First-principles data

* La4N3 (Pm-3m): PET-MAD-S 1.6 (machine-learned potential) aggregate compressional wave velocity VP 4.988 km/s, transverse acoustic velocity vT in polycrystalline form 2.846 km/s, θD from the mean sound velocity 343.2 K
* trigonal Ba3P2O2Te6 (P-3m1, no. 164): HSE calculated lowest direct bandgap 0.451 eV
* trigonal Ca2SrO3 (P-3m1, no. 164): GGA-PBEsol calculated bandgap energy 3.29 eV
* tetragonal InRh2Fe (P4/mmm, no. 123): r²SCAN lattice parameter a 3.088 Å, cell parameter along the c axis 6.270 Å, ρ_calc 10.46 g/cc, mean NN distance 2.650 Å, shortest bond length from In to its first coordination sphere 2.771 Å, maximum first-shell bond length around indium 3.135 Å
* orthorhombic Nb2TaN (Cmmm, no. 65): r²SCAN mean atomic volume 14.9 Å³ per atom
* ZrTe (I41md): LDA mean atomic volume 23.2 Å³ per atom [observed: ZrTe (P-6m2): volume 23.68 Å³/atom (diffraction)]
* ScNb2Al4 (I4/mmm), on the lattice of ScW2Al4: MS2 calculated bandgap energy 0.00 eV
* tetragonal ordered Mg0.5Cd0.5SiSb2 (I-4, no. 82): r²SCAN (remark: doubtful) conduction-band effective mass 0.19 mₑ
* rhombohedral ordered SnTe0.25Se0.25S1.5 (R3m, no. 160): r²SCAN+SOC mean atomic volume 25.5 Å³ per atom
* ZrSnTaSe4Te2 (Cm): GGA-PBEsol transverse acoustic velocity vT in polycrystalline form 1.499 km/s, θD from the mean sound velocity 166.1 K
* orthorhombic ordered AlP0.5Sb0.5 (Pmn2_1, no. 31): PET-OMAD-S (machine-learned potential) directionally averaged lattice thermal conductivity κL at room temperature 22.18 W/m-K, direction-averaged lattice contribution to the thermal conductivity at room temperature with every element isotopically pure 22.46 W/m-K
* orthorhombic GaLiF4 (Cmmm, no. 65): HSE12 calculated lowest direct bandgap 8.743 eV
* rhombohedral ordered Sn0.5Si0.125Ge0.375 (R3m, no. 160): GGA-PBEsol enthalpy of formation 0.10 eV per atom
* orthorhombic Pd3Pt (Cmmm, no. 65): GGA-PBEsol enthalpy of formation -0.02 eV per atom
* monoclinic AlInS3 (Cc, no. 9): HSE S-site bond distance averaged over the first neighbor shell 2.373 Å
* Sr2Au (I4/mcm): LDA density of electronic states g(E) within roughly 0.2 eV on either side of the Fermi level 0.851 states/eV per atom
* tetragonal HfBa2S4 (I4/mmm, no. 139), under biaxial strain of -2.25% in the (001) plane, other dimensions fixed: r²SCAN (remark: doubtful) relative permittivity εr (electronic contribution, averaged over directions) 6.341, directionally averaged long-wavelength refractive index 2.518
* tetragonal NbTlNa2O4 (I-42m, no. 121), -2% (001) biaxial strain: GGA-PBEsol calculated lowest direct bandgap 3.455 eV
* cubic W (Im-3m, no. 229), -0.5% uniaxial strain parallel to [111]: GGA-PBEsol in-plane ρλ product 7.850 10⁻¹⁶ Ω m², ρλ figure of merit for c-axis transport 7.833 10⁻¹⁶ Ω m², ΔE vs. the undeformed cell 0.421 meV atom⁻¹, tension-positive uniaxial stress -1.881 GPa
* tetragonal AlZn2MgCa (I-4m2, no. 119): LDA density of electronic states g(E) within roughly 0.2 eV on either side of the Fermi level 0.506 states/eV per atom
* orthorhombic Ag3Ru3W2 (Amm2, no. 38): GGA-PBEsol bulk modulus K 208 GPa
* monoclinic AuCs4I2Cl (P2/m, no. 10): r²SCAN softest optical mode frequency at q = 0 (negative if unstable) 19.70 cm⁻¹, relative permittivity εr (electronic contribution, averaged over directions) 2.784, directionally averaged long-wavelength refractive index 1.668
* tetragonal La2In (I4/mmm, no. 139): r²SCAN mean atomic volume 31.2 Å³ per atom
* Ti4GaGeN2 (P-6m2): AM05 (remark: doubtful: it includes the strain energy of another functional's geometry) enthalpy of formation -1.41 eV per atom
* tetragonal Mg2RuSc2 (I4/mmm, no. 139): GGA-PBEsol (remark: without LO-TO splitting) highest Γ-point phonon frequency 298 cm⁻¹
* orthorhombic Al3GaN3P (Amm2, no. 38), at a pressure of 15 GPa: r²SCAN maximum first-shell bond length around nitrogen 1.967 Å, volumetric strain -7.801 %
* AgCuCdSnSe4 (I-4): PET-OMat-S (machine-learned potential) elastic stiffness constant C44 22.61 GPa, Voigt-Reuss-Hill Poisson ratio ν_VRH 0.352, aggregate compressional wave velocity VP 3.556 km/s, transverse acoustic velocity vT in polycrystalline form 1.700 km/s, θD from the mean sound velocity 189.7 K
* monoclinic BiYK2S4 (P2/m, no. 10), +1.5% uniaxial strain parallel to [100]: r²SCAN ΔE vs. the undeformed cell 1.404 meV atom⁻¹, tension-positive uniaxial stress 1.135 GPa
* NaAlS2 (P-3m1): evGW0@r²SCAN calculated bandgap energy 4.59 eV
* orthorhombic NiSi2 (Cmce, no. 64): r²SCAN intrinsic resistivity at 300 K 19.0 μΩ cm [observed: NiSi2 (Fm-3m): resistivity 50 μΩ cm (approximate)]
* tetragonal ordered Sn2.5Ge0.5C2 (I-4m2, no. 119): HSE density of electronic states g(E) within roughly 0.2 eV on either side of the Fermi level 0.061 states/eV per atom
* Ga5PN3Sb (R3m): r²SCAN (remark: without LO-TO splitting) highest Γ-point phonon frequency 704 cm⁻¹